Formula & Space group & Case & Functional & Remark & Volume [Å³/atom] & measured \\
\hline
SrCaSb & I4/mmm & at 4 GPa & LDA+SOC & - & 29.1 & - \\
cubic Mn$_3$Sn & Fm$\bar{3}$m, No. 225 & - & r2SCAN meta-GGA & not the ground state & 16.3 & Mn3Sn (P63/mmc): volume = 15.77 Å³/atom (diffraction) \\
CdZn2SSe2 & Cm & - & r2SCAN meta-GGA & - & 23.4 & - \\
YAlN2 & P3m1 & -3% uniaxial strain along [1-100] & PET-OMat-S (machine-learned potential) & - & 14.3 & - \\
rhombohedral CdHgBe$_5$S$_7$ & R3m, No. 160 & - & PET-OMAD-S+D3(BJ) (machine-learned potential) & - & 16.3 & - \\
orthorhombic Mg$_2$Mn$_2$SiGe & Imma, No. 74 & - & SevenNet-0 (machine-learned potential) & not the ground state & 15.6 & - \\
tetragonal Sr$_3$Sc$_2$O$_7$ & I4/mmm, No. 139 & - & r2SCAN meta-GGA & - & 14.5 & - \\
triclinic GaPOS$_3$ & P1, No. 1 & - & r2SCAN+rVV10 & - & 20.4 & - \\
rhombohedral Pb$_4$MgSe$_2$Te$_3$ & R3m, No. 160 & - & MACE-MPA-0 (machine-learned potential) & - & 31.4 & - \\
orthorhombic Ru$_2$ZnAl$_3$ & Cmmm, No. 65 & - & r2SCAN+SOC & - & 13.5 & - \\
orthorhombic In$_4$BSb$_5$ & Imm2, No. 44 & - & r2SCAN+SOC & - & 31.2 & - \\
rhombohedral Ti$_2$AlC & R$\bar{3}$m, No. 166 & - & WC & - & 13.8 & - \\
trigonal HgZnS$_2$ & P3m1, No. 156 & - & GGA-PBEsol & - & 22.1 & - \\
tetragonal CoSn$_2$ (cobalt distannide) & I4/mcm, No. 140 & - & GGA-PBEsol & - & 17.7 & volume = 18.42 Å³/atom (diffraction) \\
triclinic WTa$_2$ & P$\bar{1}$, No. 2 & - & HISS & - & 17.2 & - \\
hexagonal RbVCl$_3$ & P6$_3$/mmc, No. 194 & - & r2SCAN meta-GGA & not the ground state & 26.5 & volume = 25.77 Å³/atom (diffraction) \\